DFT results

SevenNet-l3i5 (machine-learned potential) run on tetragonal WTaGe2Si2 [P4/mmm, no. 123] finished: elastic constant C44 = 91.23 GPa, Poisson's ratio (Hill average) = 0.302, longitudinal speed of sound in a polycrystal = 5.390 km/s, transverse speed of sound in a polycrystal = 2.872 km/s, elastic Debye temperature = 387.4 K
MACE-MPA-0+D3(BJ) (machine-learned potential) run on 3R-WSe2 [R3m] finished: elastic constant C44 = 19.36 GPa, Poisson's ratio (Hill average) = 0.230
PET-OMat-S (machine-learned potential) run on rhombohedral AlZnAg2Y4 [R-3m, no. 166] finished: elastic constant C44 = 22.96 GPa, Poisson's ratio (Hill average) = 0.317, longitudinal speed of sound in a polycrystal = 4.070 km/s, transverse speed of sound in a polycrystal = 2.107 km/s, elastic Debye temperature = 243.7 K
SevenNet-l3i5 (machine-learned potential) run on hexagonal GaPt2Y [P63/mmc, no. 194] finished: elastic constant C44 = 38.07 GPa, Poisson's ratio (Hill average) = 0.389, longitudinal speed of sound in a polycrystal = 3.659 km/s, transverse speed of sound in a polycrystal = 1.559 km/s, elastic Debye temperature = 196.3 K
DFT-PBEsol run on tetragonal In4RhSc5 [P4/mmm, no. 123] finished: elastic constant C44 = 59.96 GPa, largest spin moment on one atom = 0.348 μB, Poisson's ratio (Hill average) = 0.281, longitudinal speed of sound in a polycrystal = 4.652 km/s, transverse speed of sound in a polycrystal = 2.566 km/s, elastic Debye temperature = 310.7 K
PET-OMAD-S (machine-learned potential) run on rhombohedral ordered GaP0.4Sb0.6 [R3m, no. 160] finished: elastic constant C44 = 27.16 GPa, Poisson's ratio (Hill average) = 0.278, Vickers hardness (empirical estimate) = 4.542 GPa, longitudinal speed of sound in a polycrystal = 4.354 km/s, transverse speed of sound in a polycrystal = 2.414 km/s, elastic Debye temperature = 273.9 K
SevenNet-0 (machine-learned potential) run on RhNiAl2 [P4/mmm] finished: elastic constant C44 = 57.70 GPa, Poisson's ratio (Hill average) = 0.416
SevenNet-l3i5 (machine-learned potential) run on Mg2LaPt2 [I4/mmm] finished: elastic constant C44 = 12.27 GPa, Poisson's ratio (Hill average) = 0.404, longitudinal speed of sound in a polycrystal = 3.386 km/s, transverse speed of sound in a polycrystal = 1.362 km/s, elastic Debye temperature = 166.1 K
SevenNet-l3i5 (machine-learned potential) run on Ta4CoSi [P4/mcc] finished: elastic constant C44 = 51.48 GPa, Poisson's ratio (Hill average) = 0.393, longitudinal speed of sound in a polycrystal = 4.235 km/s, transverse speed of sound in a polycrystal = 1.777 km/s, elastic Debye temperature = 237.2 K [measured: Debye temperature = 346 K (polycrystal, calorimetric, heat capacity at 0.6-10 K)]
PET-OMat-S (machine-learned potential) run on Ti4AuInC2 [P-6m2] finished: elastic constant C44 = 59.88 GPa, Poisson's ratio (Hill average) = 0.268, longitudinal speed of sound in a polycrystal = 5.611 km/s, transverse speed of sound in a polycrystal = 3.161 km/s, elastic Debye temperature = 428.1 K
SevenNet-l3i5 (machine-learned potential) run on RuCo2Ni [P-6m2] finished: elastic constant C44 = 68.96 GPa, Poisson's ratio (Hill average) = 0.329, longitudinal speed of sound in a polycrystal = 5.519 km/s, transverse speed of sound in a polycrystal = 2.784 km/s, elastic Debye temperature = 407.1 K
MACE-MPA-0 (machine-learned potential) run on PbSnSSe [R-3m] finished: elastic constant C44 = 33.62 GPa, Poisson's ratio (Hill average) = 0.304, longitudinal speed of sound in a polycrystal = 3.416 km/s, transverse speed of sound in a polycrystal = 1.812 km/s, elastic Debye temperature = 199.6 K
MEAM (force field) run on orthorhombic Cu4Ag5 [Fmmm, no. 69] finished: elastic constant C44 = 60.22 GPa, Poisson's ratio (Hill average) = 0.339, longitudinal speed of sound in a polycrystal = 4.246 km/s, transverse speed of sound in a polycrystal = 2.095 km/s, elastic Debye temperature = 286.7 K
MACE-MPA-0 (machine-learned potential) run on rhombohedral Y2PTe [R3m, no. 160] finished: elastic constant C44 = 51.82 GPa, Poisson's ratio (Hill average) = 0.233
PET-OMat-S (machine-learned potential) run on tetragonal Ga2PdRhLa [P4/nmm, no. 129] finished: elastic constant C44 = 27.87 GPa, Poisson's ratio (Hill average) = 0.378, longitudinal speed of sound in a polycrystal = 4.038 km/s, transverse speed of sound in a polycrystal = 1.786 km/s, elastic Debye temperature = 222.6 K
PET-OMat-S (machine-learned potential) run on tetragonal Bi2Pd4Sr [P42/mnm, no. 136] finished: elastic constant C44 = 29.35 GPa, Poisson's ratio (Hill average) = 0.376, longitudinal speed of sound in a polycrystal = 3.332 km/s, transverse speed of sound in a polycrystal = 1.486 km/s, elastic Debye temperature = 178.3 K
SevenNet-0+D3(BJ) (machine-learned potential) run on rhombohedral AlLaB2O6 [R-3, no. 148] finished: elastic constant C44 = 46.29 GPa, Poisson's ratio (Hill average) = 0.316
MACE-MPA-0 (machine-learned potential) run on orthorhombic Cu2LaSi2 [Fmmm, no. 69] finished: elastic constant C44 = 72.57 GPa, Poisson's ratio (Hill average) = 0.236, longitudinal speed of sound in a polycrystal = 5.451 km/s, transverse speed of sound in a polycrystal = 3.202 km/s, elastic Debye temperature = 408.9 K [measured: Cu2LaSi2 (I4/mmm): Debye temperature = 410 K (polycrystal, calorimetric, low-temperature specific heat by thermal relaxation)]
PET-MAD-S 1.6 (machine-learned potential) run on tetragonal Bi2RhY [P4/nmm, no. 129] finished: elastic constant C44 = 21.93 GPa, Poisson's ratio (Hill average) = 0.340, longitudinal speed of sound in a polycrystal = 3.053 km/s, transverse speed of sound in a polycrystal = 1.504 km/s, elastic Debye temperature = 172.8 K
EAM (force field) run on tetragonal Ni2PdTi3 [P4/mmm, no. 123] (remark: doubtful: it relaxed to a cell whose proportions differ from the given one's by over 8%) finished: elastic constant C44 = 85.57 GPa, Poisson's ratio (Hill average) = 0.373, longitudinal speed of sound in a polycrystal = 5.123 km/s, transverse speed of sound in a polycrystal = 2.304 km/s, elastic Debye temperature = 313.6 K
MACE-MPA-0 (machine-learned potential) run on rhombohedral Al3Ga2In2N7 [R3m, no. 160] finished: elastic constant C44 = 67.16 GPa, Poisson's ratio (Hill average) = 0.277, Vickers hardness (empirical estimate) = 12.63 GPa
PET-OMat-S (machine-learned potential) run on rhombohedral Mo4W2TaTi [R-3m, no. 166] finished: elastic constant C44 = 89.66 GPa, Poisson's ratio (Hill average) = 0.342
MACE-MPA-0 (machine-learned potential) run on tetragonal Sn3AgNi12 [P4/mmm, no. 123] finished: elastic constant C44 = 101.8 GPa, Poisson's ratio (Hill average) = 0.299
SevenNet-0 (machine-learned potential) run on tetragonal Rh4IrNb5 [P4/mmm, no. 123] finished: elastic constant C44 = 58.12 GPa, Poisson's ratio (Hill average) = 0.411, longitudinal speed of sound in a polycrystal = 5.095 km/s, transverse speed of sound in a polycrystal = 1.984 km/s, elastic Debye temperature = 265.1 K
PET-OMat-S+D3(BJ) (machine-learned potential) run on Al2CS [I-42d] finished: elastic constant C44 = 98.45 GPa, Poisson's ratio (Hill average) = 0.256, longitudinal speed of sound in a polycrystal = 8.804 km/s, transverse speed of sound in a polycrystal = 5.045 km/s, elastic Debye temperature = 675.3 K
DFT-r2SCAN run on tetragonal Ga4Co3Mn [P4/mmm, no. 123] (remark: doubtful) finished: elastic constant C44 = 105.2 GPa, Poisson's ratio (Hill average) = 0.304, longitudinal speed of sound in a polycrystal = 5.174 km/s, transverse speed of sound in a polycrystal = 2.745 km/s, elastic Debye temperature = 396.9 K
PET-OMat-S (machine-learned potential) run on tetragonal SnInAu2Ba [I-4m2, no. 119] finished: elastic constant C44 = 20.86 GPa, Poisson's ratio (Hill average) = 0.356, longitudinal speed of sound in a polycrystal = 2.807 km/s, transverse speed of sound in a polycrystal = 1.328 km/s, elastic Debye temperature = 147.8 K
SevenNet-0+D3(BJ) (machine-learned potential) run on tetragonal Y2Si2O7 (YPS) [P43212, no. 96] finished: elastic constant C44 = 43.13 GPa, highest zone-centre vibration of the computed cell = 1003 cm⁻¹, Poisson's ratio (Hill average) = 0.312, longitudinal speed of sound in a polycrystal = 7.414 km/s, transverse speed of sound in a polycrystal = 3.873 km/s, elastic Debye temperature = 558.8 K [measured: Y2Si2O7 (C2/m): Poisson's ratio = 0.32]
DFT-PBEsol run on tetragonal Al3MoSc4 [I4/mmm, no. 139] finished: elastic constant C44 = 79.72 GPa, Poisson's ratio (Hill average) = 0.259
SevenNet-0 (machine-learned potential) run on Zr4VIrGa2 [I4/mmm] finished: elastic constant C44 = 38.83 GPa, highest zone-centre vibration of the computed cell = 192.4 cm⁻¹, Poisson's ratio (Hill average) = 0.398, longitudinal speed of sound in a polycrystal = 4.437 km/s, transverse speed of sound in a polycrystal = 1.825 km/s, elastic Debye temperature = 232.1 K
PET-MAD-S 1.6 (machine-learned potential) run on rhombohedral AgAu2RhMg4 [R-3m, no. 166] finished: elastic constant C44 = 26.79 GPa, Poisson's ratio (Hill average) = 0.351, longitudinal speed of sound in a polycrystal = 3.802 km/s, transverse speed of sound in a polycrystal = 1.823 km/s, elastic Debye temperature = 239.1 K
PET-OMat-S (machine-learned potential) run on hexagonal Cu2PtY3Cd3 [P-62m, no. 189] finished: elastic constant C44 = 36.75 GPa, highest zone-centre vibration of the computed cell = 159.2 cm⁻¹, Poisson's ratio (Hill average) = 0.343, longitudinal speed of sound in a polycrystal = 3.780 km/s, transverse speed of sound in a polycrystal = 1.848 km/s, elastic Debye temperature = 221.7 K